Simulation summary

| Formula | Space group | System | experimental value | Method | Lowest direct QP gap from one-shot GW starting from HSE06 [eV] | Excess of the smallest direct quasiparticle bandgap over the fundamental one in one-shot GW from HSE06 [eV] |
|---|---|---|---|---|---|---|
| PtSe | P42/mmc | start: HSE06 | - | G0W0 from HSE06 | 1.37 | 0.26 |
| wurtzite-stannite Ag2HgSnSe4 | - | start: HSE06 | - | G0W0 from HSE06 | 0.61 | 0.00 |
| rhombohedral perovskite LaAlO3 | - | start: HSE06 | band gap = 5.6 eV (single crystal, optical measurement) | G0W0 from HSE06 | 6.41 | 0.10 |
| Ag2SnTe2Se | Cmc2_1 | start: HSE06 | - | G0W0 from HSE06 | 0.66 | 0.00 |
| Ca3CdO4 | Cmmm | start: HSE06 | - | G0W0 from HSE06 | 5.49 | 0.38 |
| AgCd2GaSe2S2 | Cm | start: HSE06 | - | G0W0 from HSE06 | 1.45 | 0.00 |
| AgAlSnSe4 | I-4 | start: HSE06 | - | G0W0 from HSE06 | 2.59 | 0.00 |
| Ag2HgGeTeS3 | Cm | start: HSE06 | - | G0W0 from HSE06 | 1.12 | 0.06 |
| β-SnS | - | start: HSE06 | SnS (alpha-SnS, orthorhombic Pnma): smallest direct gap = 1.3 eV (single crystal, 300 K, spectroscopic ellipsometry) | G0W0 from HSE06 | 1.02 | 0.50 |
| CdIn2SnAs4 | I-42m | start: HSE06 | - | G0W0 from HSE06 | 0.60 | 0.00 |